DFT results

Crystal & Symmetry & System & experiment & Method & Remark & Result \\
\hline
cubic CsCdCl$_{3}$ & Pm$\bar{3}$m & - & CsCdCl3 (P63/mmc): optical gap 4.75 eV (optical absorption) & HSE06 & - & computed band gap 3.20 eV \\
HfZrN$_{2}$ & P6$_{3}$/mmc & - & - & HSE06 & - & density of states within about 0.2 eV of the Fermi level 0.050 states/eV per atom \\
HfTiNS & P$\bar{3}$m1 & - & - & GGA-PBEsol & - & elastic constant C33 335.6 GPa; elastic constant C44 147.4 GPa; Poisson's ratio (Hill average) 0.253; longitudinal speed of sound in a polycrystal 6.297 km/s; transverse speed of sound in a polycrystal 3.622 km/s; elastic Debye temperature 510.0 K \\
LiSc2TaO6 & R3 & +0.75% biaxial strain in the (0001) plane & - & MACE-MPA-0 (machine-learned potential) & - & lowest optical phonon at the zone centre (negative if imaginary) 129.5 cm⁻¹ \\
TiSi4C5 & I-4 & - & - & GGA-PBEsol & - & formation energy -0.16 eV per atom \\
ZrTiTe$_{4}$ & P2/m & under 1.5 GPa & - & rVV10 & - & volume 28.5 Å³ per atom \\
MgZnSn$_{2}$As$_{4}$ & I$\bar{4}$ & - & - & HSE06 & - & computed band gap 0.94 eV \\
Ca$_{2}$Bi$_{2}$O$_{7}$ & C2/m & in the unit cell of Ca$_{2}$V$_{2}$O$_{7}$ & - & GGA-PBEsol & without LO-TO splitting & highest zone-center phonon 743 cm⁻¹ \\
Sn$_{2}$PbSi$_{5}$ & Cm & - & - & LDA & - & volume 24.4 Å³ per atom \\
MoWC$_{2}$ & P$\bar{1}$ & - & - & PET-OMat-S (machine-learned potential) & - & volume 11.4 Å³ per atom \\
Cd$_{3}$SnTe$_{4}$ & I$\bar{4}$2m & - & - & LDA & - & formation energy -0.21 eV per atom \\
Be$_{2}$Sn$_{2}$BiSb$_{3}$ & C2 & - & - & MACE-MPA-0 (machine-learned potential) & - & bulk modulus 55 GPa \\
RhNaCs2F6 & Fm-3m, cubic & +3% biaxial strain parallel to (001) & - & r²SCAN & - & volume 17.2 Å³ per atom \\
BaY$_{2}$O$_{4}$ & Fd$\bar{3}$m & +1.5% biaxial strain parallel to (110) & - & r²SCAN & without LO-TO splitting & highest zone-center phonon 555 cm⁻¹ \\
ScTaN$_{2}$O & Fmm2 & - & - & MACE-MPA-0 (machine-learned potential) & - & formation energy -1.80 eV per atom \\
CaMgTl$_{2}$Br$_{6}$ & R$\bar{3}$ & - & - & GGA-PBEsol & - & mean electronic relative permittivity 4.044; long-wavelength refractive index (mean over directions) 2.011; birefringence (extraordinary less ordinary index) -0.060 \\